hybrid DFT (HSE06) gives AlZn2PN4 in Pc, monoclinic a calculated bandgap of 4.59 eV. hybrid DFT (HSE06) predicts that Na3Zn4InF12 (sodium zinc indium fluoride) in Pm, monoclinic has a calculated bandgap of 3.73 eV. hybrid DFT (HSE06) predicts that In8AlAs9 (indium aluminum arsenide) in Cmc2_1, orthorhombic has a calculated bandgap of 0.71 eV. DD-RSH-CAM with spin-orbit coupling predicts that NbK3TeS3 in Pm, monoclinic has a calculated bandgap of 3.30 eV. DFT (r2SCAN) gives Ti3Ga2B4 in P-3m1 a calculated bandgap of 0.00 eV. hybrid DFT (HSE06) predicts that Sc2AlSiSe4 in P-3m1 has a calculated bandgap of 0.92 eV. DFT (r2SCAN) gives PbTa7O19 (lead tantalum oxide) in P-6c2, hexagonal a calculated bandgap of 0.00 eV. hybrid DFT (HSE06) predicts that GeTeO4 in P2_1/m, monoclinic has a calculated bandgap of 4.97 eV. hybrid DFT (HSE06) predicts that SiO2 in I-42d has a calculated bandgap of 7.72 eV. When SiO2 (phase not stated) is measured, the band gap is 9.0 eV (indirect). DFT (r2SCAN) predicts that Pd2Be9Zn in P-4m2 has a calculated bandgap of 0.00 eV. hybrid DFT (HSE06) gives Mg12Ni5Ti2O21 (magnesium nickel titanium oxide) in C2, monoclinic a calculated bandgap of 4.30 eV. hybrid DFT (HSE06) predicts that Li2Zn3S4 (lithium zinc sulfide) in P-42m, tetragonal has a calculated bandgap of 3.54 eV. hybrid DFT (HSE06) predicts that NaV8S10 (sodium vanadium sulfide) in Pmm2, orthorhombic has a calculated bandgap of 1.06 eV. DFT (r2SCAN) predicts that NaOH·H2O in Pbca has a calculated bandgap of 4.74 eV. DD-r²SCANH with spin-orbit coupling gives Li8Ba3Ca3Si4N12 in C2 a calculated bandgap of 3.72 eV. hybrid DFT (HSE06) gives CdIn2SnN4 in I-4 a calculated bandgap of 0.48 eV. PBE0 gives MgBe2(PO4)2 in C2/c a calculated bandgap of 8.44 eV. DFT (r2SCAN) predicts that Na2SiP2O8 in P-3, trigonal has a calculated bandgap of 5.83 eV. DFT (r2SCAN) predicts that YFe5As (yttrium iron arsenide) in P4/nmm, tetragonal has a calculated bandgap of 0.00 eV. r²SCANh gives Al2Cr3O12 (aluminum chromium oxide) in R-3, rhombohedral a calculated bandgap of 3.50 eV. DFT (r2SCAN) predicts that Zr5CN4 in I4/m, tetragonal has a calculated bandgap of 0.00 eV. r²SCAN+rVV10 gives NaGaGe (sodium gallium germanide) in P4/nmm, tetragonal a calculated bandgap of 0.00 eV. hybrid DFT (HSE06) predicts that ZnSr2O2Cl2 in I4/mmm, tetragonal has a calculated bandgap of 3.36 eV. Experiment gives ZnSr2O2Cl2 (I4/mmm) a band gap of 3.66 eV (powder, 295 K, diffuse reflectance). hybrid DFT (HSE06) predicts that Ti3O3N2 in Immm, orthorhombic has a calculated bandgap of 1.91 eV.